Simulation summary

According to HSE, the barium samarium zinc oxide BaSm₂ZnO₅ (Pnma) has a volume of 15 Å^3/atom. When BaSm2ZnO5 (Pnma) is measured, the volume is 14.66 Å³/atom (diffraction).
At the r2SCAN+U level, the cesium iron vanadium oxide Cs₂FeVO₅ (Ima2) shows a formation enthalpy of -2.2 eV atom⁻¹.
According to GGA-PBE, BaCuFeF7 (Imma) has a volumetric mass density of 3.94 g/cm3, an energy above the convex hull of competing phases of 23 meV/atom, a cohesive energy E_c of 4.34 eV atom⁻¹ and an electronic DOS g(E_F) of 0.40 per eV per atom.
At the r2SCAN+D3 level, GdSeI (Pmmn) shows a net magnetic moment μ of 0.0 Bohr magnetons per atom.